First-principles data

Task: estimate the PET-MAD-S 1.6 (machine-learned potential) result for CsCl-type CdAu.
Answer: volume 19 Å³/atom
When it is measured, the volume is 18.30 Å³/atom (diffraction).

Q: What does GGA-PBEsol give for Cd3Hg3S5Te in P3m1?
A: The formation energy is -0.3 eV/atom.